Task: estimate the HSE12 result for Ta3NbCo4Ge4 (space group P-43m) (+1% uniaxial strain along [110]).
Answer: volume 15.0 Å^3/atom

Task: estimate the revTPSS result for cubic GaCuPdMg (space group F4̄3m).
Answer: D(E) averaged from about 0.2 eV below to about 0.2 eV above EF 0.297 states/eV per atom and average vF 10.97 10⁵ m/s

Q: What does MACE-MPA-0 (machine-learned potential) give for tetragonal CuCs₄KO₂Se (space group P4/mmm)?
A: The volume is 35.2 Å^3/atom.

Task: estimate the DFT-HSE06 result for orthorhombic AgNa₂RbO₂ (space group Pnnm) (constrained to the RbNa₂AuO₂ lattice).
Answer: mean nearest-neighbour distance 2.263 Å and average distance from the Ag site to its 2 nearest neighbors 2.020 Å

Q: What does DFT-HSE06 give for orthorhombic Zr₃C (space group Immm)?
A: The D(E) averaged from about 0.2 eV below to about 0.2 eV above EF is 0.628 states/eV per atom and the average vF is 3.699 10⁵ m/s.

Task: estimate the DFT-r2SCAN result for Sc2AlN3 (space group P2/m) (remark: without LO-TO splitting).
Answer: highest phonon wavenumber at q = 0 (without LO–TO splitting) 749 cm⁻¹

Task: estimate the PET-MAD-S 1.6 (machine-learned potential) result for orthorhombic Sn₂F₃I (space group Cmcm).
Answer: volume 22.9 Å^3/atom
In experiments on Sn2F3I (Cmcm), the volume is 22.97 Å³/atom (diffraction).

Task: estimate the DFT-HSE06 result for Na2UO4 (space group I4/mmm).
Answer: volume 15.6 Å^3/atom
As measured, Na2UO4 (Pccn) has a volume of 14.49 Å³/atom (diffraction).

Task: estimate the DFT-PBEsol result for NaLiH4O2BrI (space group Pm).
Answer: formation enthalpy -1.28 eV per atom

Q: What does r2SCAN+SOC give for Ca2PbSb2 (space group Immm)?
A: The volume is 30.3 Å^3/atom.

Task: estimate the r2SCAN+D3(BJ) result for orthorhombic NbTaHfC₃ (space group Imm2) (-1% strain applied along the [100] axis).
Answer: D(E) averaged from about 0.2 eV below to about 0.2 eV above EF 0.283 states/eV per atom

Q: What does optB88-vdW give for tetragonal ordered Rb₀.₅Na₀.₅LiS (space group P4mm)?
A: The calculated direct band gap is 2.430 eV.

Q: What does rVV10 give for Ru2IrNi2Al5 (space group P4mm) (-3% uniaxial strain along [100])?
A: The D(E) averaged from about 0.2 eV below to about 0.2 eV above EF is 0.445 states/eV per atom.

Task: estimate the DFT-PBEsol result for tetragonal AgNi₃Co₂ (space group P4/mmm) ((001) biaxial strain, ε = -1.5%).
Answer: volume 11.3 Å^3/atom

Q: What does DFT-PBEsol give for monoclinic NbTaCaO₆ (space group Cm)?
A: The calculated Eg is 3.82 eV.

Task: estimate the DFT-PBEsol result for Sr2ZnCd3Al2Si2 (space group C2).
Answer: D(E) averaged from about 0.2 eV below to about 0.2 eV above EF 0.247 states/eV per atom